Computed values

## Ag, at 20 GPa
r²SCAN results
electronic density of states near the Fermi level (within about 0.2 eV): 0.234 states/eV per atom
Fermi-surface average of v_F: 15.47 10⁵ m/s
isotropically averaged Drude plasma energy: 9.893 eV
orientationally averaged ρλ figure of merit: 7.860 10⁻¹⁶ Ω m²
expt.: Ag (Fm-3m) at ambient pressure: plasma energy = 9.2 eV (optical constants)

## Ga₃Ni₂ (P3̄m1, No. 164)
GGA-PBE results
formation enthalpy: -0.41 eV atom⁻¹

## Al₂ScN₃ (P3̄m1, No. 164)
GGA-PBEsol results
ρ_calc: 4.208 g cm⁻³
average nearest-neighbor distance: 2.079 Å
lattice parameter a: 2.976 Å
lattice parameter c: 7.252 Å
Sc-site bond length averaged over the 6 nearest neighbours: 2.173 Å

## AlBaGeH (P3m1, No. 156), -0.8% uniaxial strain along [0001]
GGA-PBEsol results
elastic stiffness c33: 63.33 GPa
elastic stiffness c44: 44.71 GPa
total energy per atom referenced to zero strain: 0.261 meV per atom
axial stress under uniaxial loading (tensile positive): -0.436 GPa
Poisson's ratio (Hill): 0.190
polycrystalline longitudinal sound velocity: 4.697 km/s

## ZnSe
GGA-PBEsol results
orientationally averaged effective hole mass (harmonic average): 0.216 mₑ
Hill shear modulus: 28.78 GPa
Young's modulus E in the Hill approximation: 75.25 GPa
elastic stiffness c11: 88.94 GPa
elastic stiffness c12: 53.06 GPa
expt.: hole mass = 0.6 m_e (density-of-states), shear modulus = 28.9 GPa (polycrystal, ultrasonic pulse-echo overlap), Young's modulus = 67.2 GPa (cubic), C11 = 85.9 GPa (295 K, ultrasonic pulse echo), C12 = 48.81 GPa (cubic, single crystal, 298 K)

## ZnGeN₂ (R3̄m, No. 166), -3.6% biaxial strain in the (0001) plane
GGA-PBEsol results
volume: 9.0 Å3/atom
expt.: unstrained ZnGeN2 (Pna21): volume = 11.40 Å³/atom (diffraction)

## antifluorite Li₂Te (Fm3̄m, No. 225), +2.4% uniaxial strain along [111]
GGA-PBEsol results
volume: 22.7 Å3/atom
expt.: unstrained Li2Te (Fm-3m): volume = 22.93 Å³/atom (diffraction)

## stishovite (SiO2) (P42/mnm), +1% uniaxial strain along [100]
non-SCC DFTB (tight binding) results
volume: 7.5 Å3/atom
expt.: unstrained SiO2 (P42/mnm): volume = 7.75 Å³/atom (diffraction)